Calculated properties

A neutral vacant hafnium site (Vac<sub>Hf</sub>) (site 2 of 2) in rhombohedral Hf<sub>3</sub>Ti<sub>2</sub>N<sub>5</sub> [#166] (40-atom supercell, elemental reference states) was studied in r2SCAN+SOC (remark: doubtful: it includes the strain energy of another functional's geometry), where its formation energy E<sub>f</sub> equals 2.68 eV.
the θ-Al<sub>2</sub>Cu (100) surface [#140] (11.9 Å thick film) was studied in DFT (LDA), where its DOS within ~0.2 eV of E<sub>F</sub> equals 0.405 states/eV per atom.
cubic Ti<sub>4</sub>Co<sub>4</sub>SbAs<sub>3</sub> [#215] was studied in DFT-PBEsol (remark: doubtful), where its harmonic average of the effective mass of holes over crystal directions equals 1.400 m_0.
Within DFT-PBEsol, the tetragonal Ru<sub>2</sub>IrNi<sub>2</sub>Al<sub>5</sub> (110) surface [#99] (8.4 Å thick film) is found to have a computed bandgap of 0.00 eV.
orthorhombic Ta<sub>2</sub>NbC<sub>3</sub> [#71] was studied in DFT-PBEsol, where its lowest optical-branch frequency at the BZ center (negative for an imaginary mode) equals 126.0 cm-1.
N substituting for O (site 1 of 4) in MgZn3O4 [P3m1] (1 in 16) was studied in hybrid DFT (HSE06), where its computed largest eigenvalue gap in the neighborhood of the Fermi level equals 1.533 eV, its computed HOMO-LUMO energy gap ΔE<sub>HL</sub> equals 0.000 eV and its largest local spin magnetic moment μ<sub>spin</sub> equals 0.455 μ_B. Measurements on MgZn3O4 (alloy, P63mc) find a band gap of 3.83 eV (film, optical absorption).
Within SevenNet-0 (machine-learned potential), hexagonal HfFePb [#189] is found to have an E<sub>f</sub> of 0.14 eV/atom.
Within DFT-PBE, a gallium-on-lead substitution (Ga<sub>Pb</sub>) in orthorhombic PbSnSSe [#25] (doped with 12.5% gallium) is found to have an a of 4.216 angstrom, a b-axis lattice constant of 6.002 angstrom, a lattice parameter c of 4.385 angstrom, an average distance from the dopant site to its 6 nearest neighbors of 2.987 angstrom and a volumetric strain based on volume per atom of -1.823 %.